Compound	Symmetry	System	Method	Remark	Result	measured
monoclinic HfSnO$_{4}$	P2/c	neutral tin vacancy defect (Vac$_{Sn}$)	r²SCAN	-	change in total cell magnetization due to one vacancy 0.00 μ_B	-
tetragonal Rb$_{2}$ZnGeTe$_{4}$	I-42m	-	r2SCAN+rVV10	-	calculated bandgap 0.74 eV	-
monoclinic InSeS	P2$_{1}$/c	-	rev-vdW-DF2	-	atomic volume 26.1 Å³ per atom	-
cubic LiCu$_{2}$Si(210) slab	Fm-3m	-	r²SCAN	-	work function 3.94 eV	-
HfZr3N4	R-3m	compare: mixture	BEEF-vdW	-	DFT formation energy E$_{form}$ (BEEF-vdW) -1.657 eV per atom; standard deviation σ$_{BEEF}$ of the formation energy E$_{f}$ 0.237 eV per atom; uncertainty in the energy above the competing-phase mixture 11 meV atom⁻¹; fraction of the ensemble in which it is lower in energy than the mixture of competing phases 3 %	-
rhombohedral La$_{3}$Au$_{4}$(01-12) slab	R-3	-	r²SCAN	-	surface energy γ 0.89 J m-2	-
Ba3SiO	Pnma	-	HSE	-	calculated lowest direct bandgap 0.69 eV; bandgap calculated with spin–orbit coupling (SOC) 0.70 eV; crystal density 4.92 g cm⁻³; energy relative to competing phases -3 meV atom⁻¹	band gap = 0.62 eV (orthorhombic inverse perovskite, ceramic, 300 K, diffuse reflectance)
monoclinic CsBiSiS$_{4}$	P2$_{1}$/c	-	r²SCAN	-	crystal density 4.05 g cm⁻³; energy relative to competing phases -30 meV atom⁻¹; E$_{coh}$ 3.73 eV per atom	density = 4.225 g/cm³ (monoclinic, 153 K, from X-ray cell)
As4S3	R-3m	-	r2SCAN+D4	-	net spin moment 0.00 μ_B/atom	-
cubic Mg$_{3}$CdSe$_{4}$	P-43m	thallium substitutional on magnesium (Tl$_{Mg}$)	r2SCAN+rVV10, against HSE06's band edges	-	donor ionization energy ΔE$_{D}$ from the conduction band edge 1.08 eV; acceptor level above the VBM 2.43 eV; distance of the deepest charge transition level from the closer band edge 1.08 eV	-
cubic Ba$_{3}$InO	Pm-3m	-	r²SCAN	-	net spin moment 0.16 μ_B/atom	-
cubic MgZn$_{3}$S$_{4}$	P-43m	-	r²SCAN	no self-trapped carrier was found	self-trapped hole (STH) binding energy 0.00 eV	-